DFT results

Compound  Symmetry  System  Theory  Result  lab value
L10 NiFe  P4/mmm  -  GGA-PBEsol  unit-cell edge length a 2.467 Å; cell length c 3.534 Å; density ρ 8.844 g/cm³; mean nearest-neighbour (NN) spacing 2.467 Å  a = 2.533, c = 3.582 Å (tetrataenite, X-ray diffraction); NiFe (tetrataenite, P4/mmm): density = 8.28 g/cm³
matlockite-type BaFI  P4/nmm  -0.75% uniaxial strain along [110]  GGA-PBE  unit-cell edge length a 4.613 Å; cell length c 8.604 Å; density ρ 5.137 g/cm³; mean nearest-neighbour (NN) spacing 3.002 Å; minimum first-shell distance around Ba 2.704 Å; largest Ba–ligand distance in the first coordination shell 2.704 Å  BaFI (P4/nmm): density = 5.45 g/cm³ (Eu-doped); unstrained BaFI (P4/nmm): a = 4.654 Å
MgCd2SnO4  Amm2  -  r2SCAN+D3(BJ)  unit-cell edge length a 3.718 Å; b 6.892 Å; cell length c 9.259 Å; density ρ 6.046 g/cm³; mean nearest-neighbour (NN) spacing 2.047 Å; minimum first-shell distance around Mg 1.944 Å  -
WSeTe  P-6m2  (0001)-plane biaxial strain: +1%  PBE+D3(BJ)  unit-cell edge length a 3.419 Å; cell length c 13.22 Å; density ρ 9.684 g/cm³; mean nearest-neighbour (NN) spacing 2.638 Å; minimum first-shell distance around W 2.565 Å; largest W–ligand distance in the first coordination shell 2.712 Å  -